CaMgAsCl in R-3m, no. 166 by rVV10 -> electron effective mass 0.41 m0
ordered Ga0.5Al0.5Se in Pnma, no. 62 by MS2 (remark: doubtful: it includes the strain energy of another functional's geometry) -> E_f -0.65 eV atom⁻¹
Lu2Ti2O7 in C2/m, -1.5% uniaxial strain along [001] by PET-OMat-S (machine-learned potential) (remark: without LO-TO splitting) -> top zone-centre optical mode 841 1/cm
BaGe2P2 in C2/m, no. 12 by r2SCAN+rVV10 -> atomic volume 23.3 Å3/atom [experimental value: BaGe2P2 (P42mc): volume = 24.66 Å³/atom (diffraction)]
Na4TlI5 in Immm by r2SCAN+D4 -> electron effective mass 0.89 m0
HfNiTi2Si4 in Pm, no. 6 by PBEsol -> atomic volume 14.8 Å3/atom
RbIrSe2 in R-3m, no. 166 by HSE06 -> E_f -0.78 eV atom⁻¹
ordered In0.75Al0.25N in R3m, no. 160 by PBEsol (remark: without LO-TO splitting) -> top zone-centre optical mode 736 1/cm
BaSrZn in P4/mmm by PET-MAD-S 1.6 (machine-learned potential) (remark: without LO-TO splitting) -> top zone-centre optical mode 105 1/cm
Li2MgSnSe4 in P2/m by SCAN0 -> calculated lowest direct band-gap energy E_dir 1.778 eV [experimental value: Li2MgSnSe4 (orthorhombic diamond-like, Pmn21): band gap = 2.62 eV (powder, 300 K, UV-vis-NIR diffuse reflectance)]
Li4AuBr5 in R3m, no. 160 by vdW-DF-cx (remark: without LO-TO splitting) -> top zone-centre optical mode 377 1/cm
BeZn3S4 in P-4m2, no. 115 by PET-OMAD-S (machine-learned potential) -> E_f -0.88 eV atom⁻¹
PtCuAgZn in P4mm, no. 99 by WC -> density of states within about 0.2 eV of the Fermi energy 0.276 states/eV per atom, average Fermi velocity 9.120 10⁵ m/s
AuAlS2 in C2 by PBEsol -> G_Hill 17.22 GPa, E_VRH 44.03 GPa, Hill-averaged Poisson ratio 0.279, longitudinal acoustic velocity (polycrystalline average) 3.178 km s⁻¹, transverse elastic wave velocity in the polycrystal 1.761 km s⁻¹
Al4AuCu in I422, no. 97 by PET-MAD-S 1.6 (machine-learned potential) -> lowest zone-centre optic mode frequency (negative when imaginary) 107.0 1/cm
ThSiSe in I4/mmm, +1.5% shear strain between [110] and [001] by PET-MAD-S 1.6 (machine-learned potential) (remark: without LO-TO splitting) -> top zone-centre optical mode 286 1/cm